PBEsol predicts that tetragonal Ge2HfTiO6 (space group P4/mmm, #123) (remark: doubtful) has a directional harmonic mean hole mass ⟨1/m_h*⟩⁻¹ of 1.563 m_0.
PBE+D3(BJ) gives rhombohedral SnHgSeTe (space group R3m, #160) a formation energy from the elements of -0.09 eV per atom.
PBE predicts that rhombohedral CsKPtCl3Br3 (space group R3m, #160) (keeping the CsRbPtCl3Br3 lattice) has a theoretical minimum direct band gap of 1.696 eV.
PBEsol gives orthorhombic CdZnGeO4 (space group Imma, #74) (under biaxial strain of +1.5% in the (010) plane) an electron effective mass of 0.19 m_0.
PBE+D3(BJ) gives CuAu-ordered Ga2AsSb (space group P-4m2) (+3% biaxial strain in the (001) plane, other dimensions held) an E_strained − E_unstrained of 17.79 meV atom⁻¹ and a ⟨σ_∥⟩ (tension positive) of 3.389 GPa.
PBE predicts that tetragonal CdZnCl4 (space group I-4, #82) has a cell volume per atom of 30.8 Å³ per atom.
PBE predicts that orthorhombic SrPbHf2O6 (space group Pmm2, #25) has a theoretical VBM–CBM gap of 3.48 eV.
PBE+D3 gives CuPt-ordered GaInSb2 an E − E(P-4m2 ordering) of 5.953 meV atom⁻¹.
EAM (force field) predicts that WMo (space group Cmmm) (-2% biaxial strain in the (010) plane) has an E_strained − E_unstrained of 21.57 meV atom⁻¹ and a ⟨σ_∥⟩ (tension positive) of -11.25 GPa.
SCAN predicts that rhombohedral Na2BiSbO6 (space group R3, #146) (under biaxial strain of +0.5% in the (0001) plane) (remark: doubtful: the cell isn't fully relaxed) has an electron effective mass of 0.44 m_0.
HSE06 gives a two-dimensional structure of NbMo2ReS8 (in-plane strain: +3%, biaxial) a theoretical minimum direct band gap of 1.462 eV.
PBEsol gives Cu a cell volume per atom of 11.2 Å³ per atom. When it is measured, the volume is 11.60 Å³/atom (diffraction).
PBE+U predicts that monoclinic Gd2AlGe2 (space group C2/c, #15) has a net spin moment of 2.96 μB per atom.
r2SCAN gives Au3Cu5Sn8 (space group Pm) (remark: doubtful: it includes the strain energy of another functional's geometry) a formation energy from the elements of -0.05 eV per atom.
HSE06 gives triclinic LiMnO2 (space group P-1, #2) a net spin moment of 0.00 μB per atom.
PET-MAD-S 1.6 (machine-learned potential) predicts that rhombohedral AlBN2 (space group R3m, #160) (under biaxial strain of +0.5% in the (0001) plane) (remark: without LO-TO splitting) has a top zone-centre optical mode of 1047 1/cm.